Calculated properties

formula	space group	system	method	result	experiment
orthorhombic Li$_{3}$Ag$_{2}$Cu	Amm2	-3% biaxial strain in the (001) plane	DFT (r2SCAN)	volume 14.8 Å³/atom	-
trigonal NbW$_{2}$MoS$_{8}$	P3m1	-	optB86b-vdW	density of states within about 0.4 eV of the Fermi level 0.204 states/eV per atom	-
ferberite (FeWO4)	P2/c	+0.75% biaxial strain in the (001) plane	LDA+U	largest spin moment on one atom 3.584 μB	unstrained FeWO4 (P2/c): ordered moment 4.75 μB (for Fe, 30 K, neutron powder diffraction)
monoclinic Zr$_{4}$Pt$_{4}$SnGeSi$_{2}$	Pm	-	hybrid DFT (HSE06)	calculated smallest direct gap 1.544 eV; hole mass (harmonic mean over directions) 0.411 m_e	-
tetragonal Cs$_{2}$La$_{2}$Bi$_{2}$S	I4/mmm	on the lattice of Cs2Lu2Bi2S	DFT (PBEsol)	density of states within about 0.2 eV of the Fermi level 0.444 states/eV per atom	-
Sc3Pd2Hg	P4/mmm	-	DFT (r2SCAN)	density of states within about 0.2 eV of the Fermi level 0.630 states/eV per atom	-
NaAgTa2N4	P1	-	hybrid DFT (HSE06)	calculated band gap 2.76 eV	-
Sn3Si5C8	P3m1	on the lattice of Ge3Si5C8	DFT-LDA	density of states within about 0.4 eV of the Fermi level 0.203 states/eV per atom	-